Calculated properties

ordered Mg0.5Zn0.25Hg0.25S0.25Te0.75 [Pmm2], biaxially strained by +1% in the (001) plane | r2SCAN meta-GGA | longest distance from Zn to its first shell of neighbours: 2.638 Å | strain normal to the (001) plane: -1.398 %
Mg2Sb [I4/mmm] | DFT (PBEsol) | volume: 23 Å³ per atom
L21 MnCo2Si, pressurized to 5 GPa | r2SCAN meta-GGA | net moment: 1.3 μB per atom [experiment: MnCo2Si (L2_1 full Heusler, Fm-3m) at ambient pressure: saturation moment per atom 1.268 μB (4 K, neutron diffraction)]
Zn3PSb [Pmm2] | DFT (PBEsol) | density of states within about 0.2 eV of the Fermi level: 0.173 states/eV per atom